Compound	Space group	System	measured	Theory	Remark	Result
rhombohedral Cd1 F6 Si1	#148	-	-	PET-MAD-S 1.6+D3(BJ) (machine-learned potential)	-	compression modulus 34 GPa
tetragonal As2 Bi1 Cs1 Zn4	#123	under 1 GPa	-	PET-OMAD-S (machine-learned potential)	without LO-TO splitting	highest phonon wavenumber at q = 0 (without LO–TO splitting) 226 cm-1
monoclinic In2 Nb1 O8 Ta1	#3	(010) biaxial strain, ε∥ = +1.5%, ε⊥ = 0	-	N12-SX	-	calculated minimum direct band gap 5.127 eV
orthorhombic Cs2 Li2 Se4 Zr1	#21	-	-	r2SCAN meta-GGA	-	static εr 8.2
orthorhombic Pb3 S1 Sn1 Te3	#25	-	-	r2SCAN meta-GGA	-	elastic-constant Debye temperature TD 155.1 K
hexagonal Ga1 In1 O7 Zn4	#194	+2% [1-100] uniaxial strain	-	DFT (PBEsol)	-	lowest zone-center optical phonon frequency (negative if imaginary) 24.87 cm-1
cubic barium aluminum niobate	#225	-	-	GW (G₀W₀@HSE06)	-	calculated E_gap 5.16 eV
ScAgCd2	Fm-3m	-	-	DFT-LDA	-	atomic volume 18.3 Å³/atom
roquesite (copper indium sulfide)	-	+2% biaxial strain parallel to (001)	unstrained CuInS2 (I-42d): highest zone-centre phonon = 328 cm⁻¹ (infrared spectroscopy)	DFT (PBEsol)	without LO-TO splitting	highest phonon wavenumber at q = 0 (without LO–TO splitting) 311 cm-1
cubic Al1 Ca1 F6	#225	+1.5% strain along [111], no Poisson relaxation	-	PET-MAD-S 1.6 (machine-learned potential)	-	lowest zone-center optical phonon frequency (negative if imaginary) -26.46 cm-1
tetragonal Ga2 Hg1 La1 Pd1	#119	-	-	DFT-LDA	-	DOS within ~0.2 eV of EF 0.626 states/eV per atom
trigonal copper gallium selenide	#156	-	CuGaSe2 (I-42d): volume = 21.76 Å³/atom (293 K, diffraction)	PET-OMat-S (machine-learned potential)	-	atomic volume 22.9 Å³/atom